Simulation summary

At the r2SCAN+rVV10 level, Pt₂VSb₃ (P-6m2, No. 187) shows a density of 10.70 g/cm³, an energy above competing phases of 253 meV/atom, a cohesive energy of 4.54 eV/atom and a states at Fermi level of 0.51 per eV per atom. According to r2SCAN+U, CuNdO₃ (Pnma, No. 62) has a formation energy of -2.21 eV/atom. At the r2SCAN+DMFT at 600 K with a fixed double counting level, AlFe₄Ta₂Si (P4/mmm, No. 123) (double counting: fixed, bands: r2scan, kelvin: 600) shows a magnetic ions' share of the states at the poorer edge of the gap by DMFT, taken as 0 if there is no gap or a wide band sets it of 0.00 %. According to r²SCAN, GaTiFe₂ (Fm-3m, No. 225) has a volume of 12.1 Å³/atom. As measured, it has a volume of 12.54 Å³/atom (diffraction).